Calculations on the rubidium tantalum oxide RbTaO3 (Amm2, orthorhombic) with PBEsol yield a calculated density of 7.98 g/cc.

Calculations on the thorium manganese boride ThMnB4 (Cmmm, orthorhombic) with r2SCAN yield a total magnetic moment per atom of 0.00 μ_B/atom.

With r2SCAN, we obtain for the potassium lithium vanadium oxide KLiV2O6 (I-4, tetragonal) a calculated density of 2.59 g/cc, a formation energy ΔEcp relative to the most competing phases of 40 meV/atom and an atomisation energy per atom of 5.39 eV per atom.

Calculations on Nd2Ru3Si3 (P4/nmm) with r2SCAN yield a rigidity modulus of 63.5 GPa and a Young's modulus E of 159 GPa.

Calculations on the sodium iron oxide NaFeO2 (P41212, tetragonal) (transition: Néel) with r2SCAN+U fit to orders, Monte Carlo yield a Néel temperature TN from a fit to the energies of magnetic orderings of 712 K. In the lab, NaFeO2 (β, Pna21) shows a Néel temperature of 723 K (weak ferromagnetism sets in at same temperature).

Calculations on the rubidium barium nickel oxide RbBaNiO3 (P21/m, monoclinic) with r2SCAN+U yield a maximum local moment m_max of 1.79 μ_B, a saturation magnetic polarisation Js of 0.00 T and a lowest energy among non-FM spin configurations, referenced to FM of -232 meV per magnetic atom.

Calculations on intermetallic Gd2Pt17 (R-3m, rhombohedral) with PBE yield a total magnetic moment per atom of 0.00 μ_B/atom.

Calculations on the rubidium protactinium sulfide RbPaS3 (Pm-3m, cubic) with r2SCAN yield an incompressibility of 67 GPa, a rigidity modulus of 34 GPa and a Young's modulus E of 87 GPa.

With r2SCAN, we obtain for MnSbTe (P213) a calculated density of 6.38 g/cc, an atomisation energy per atom of 2.95 eV per atom and a density of states at the Fermi level of 0.283 per eV per atom.

With r2SCAN+rVV10, we obtain for ScSeBr (Pmmn, orthorhombic) a V/N of 26.7 A^3/atom.

With HSEsol, we obtain for Ba2SnBr3Cl3 (P31m, trigonal) a computed direct band gap of 4.61 eV, a computed band-gap energy (incl. SOC) of 4.12 eV, a calculated density of 4.69 g/cc and a formation energy ΔEcp relative to the most competing phases of 26 meV/atom.

With r2SCAN, we obtain for AlBO3 (C2/c) an incompressibility of 265 GPa. In the lab, AlBO3 (R-3c) shows a bulk modulus of 207.2 GPa (synchrotron powder XRD in a diamond anvil cell at room temperature).

Calculations on intermetallic Cs2PbSn (Cmm2, orthorhombic) with r2SCAN yield a total magnetic moment per atom of 0.00 μ_B/atom.

Calculations on the palladium tungsten fluoride PdWF8 (Cmcm, orthorhombic) with r2SCAN+U+rVV10 yield a V/N of 15.0 A^3/atom.

Calculations on RbSbF6 (R-3) with PBE0 yield a ΔHf of -2.67 eV per atom.

With r2SCAN, we obtain for intermetallic VFeNi2 (P4/mmm, tetragonal) a maximum local moment m_max of 2.54 μ_B, a saturation magnetic polarisation Js of 0.22 T and a spin polarization ratio at the Fermi energy (absolute value) of 92 %.

Calculations on RbOsO2F2 (P4/mmm, tetragonal) with r2SCAN+rVV10 yield a ΔHf of -2.00 eV per atom.

With r2SCAN+rVV10, we obtain for Cs2Zn(SeO3)2 (R-3m, rhombohedral) a rigidity modulus of 24 GPa and a Young's modulus E of 63 GPa.

With GW (G0W0 from r2SCAN), we obtain for the rubidium yttrium sulfide RbYS2 (R-3m, rhombohedral) a computed band gap of 4.07 eV. Measurements on RbYS2 (R-3m) find a band gap of 4.04 eV (doped, band edge in photoluminescence excitation).

With PBE, we obtain for the tungsten sulfide WS2 (P21/m, monoclinic) a calculated density of 6.25 g/cc, a formation energy ΔEcp relative to the most competing phases of 63 meV/atom, an atomisation energy per atom of 5.61 eV per atom and a density of states at the Fermi level of 0.10 per eV per atom. In the lab, WS2 (P63/mmc) shows a cohesive energy of 5.78 eV per atom. In the lab, WS2 (hexagonal, P63/mmc) shows a density of 7.5 g/cm³ (298 K).

Calculations on the rubidium protactinium fluoride RbPaF6 (Fm-3m, cubic) with DD-r2SCANH with spin-orbit coupling yield an energy by which the lowest direct gap exceeds the band gap with the DD-r2SCANH functional of 0.00 eV.

With HSEsol, we obtain for the cadmium aluminum selenide CdAl2Se4 (R-3m, rhombohedral) a computed band gap of 1.49 eV. Experimentally, CdAl2Se4 (I-4) has a band gap of 3.07 eV (single crystal, 85 K, transmittance and reflectance).

Calculations on FeVO3(OH) (Cc, monoclinic) with r2SCAN+U yield a maximum local moment m_max of 3.92 μ_B.

With an optimally tuned hybrid with spin-orbit coupling, we obtain for defect chalcopyrite HgGa2Se4 (I-4, tetragonal) a computed band gap of 2.00 eV. When it is measured, the band gap is 1.95 eV (300 K, unpolarized, optical absorption).